Calculated properties

1. Pb4SSe2Te (Pm, monoclinic): rev-vdW-DF2 theoretical smallest direct gap 0.432 eV
2. Ti3Pd3Ga2B (Amm2): DFT-PBEsol average DOS within approximately ±0.2 eV of the Fermi level 0.682 states/eV per atom
3. PbCsBr3 (Amm2, orthorhombic), ε = +2.4% along [010], all other strain components zero: DFT-PBEsol m_h* (harmonic average over directions) 0.215 m_e, strain energy E_s 1.909 meV per atom, uniaxial tensile stress (negative in compression) 0.743 GPa; vs experimental value: unstrained PbCsBr3 (Pnma): hole mass = 0.26 m_e (angle-resolved photoelectron spectroscopy)
4. In4Sb3P (P-43m, cubic), uniaxial [110] strain of -1.5%: DFT (LDA) calculated density 5.736 g/cm^3, mean nearest-neighbour distance 2.648 Å, shortest center-to-vertex distance in the Sb coordination polyhedron 2.763 Å, maximum distance from Sb to its first-shell neighbors 2.775 Å, mean ε_trans 0.443 %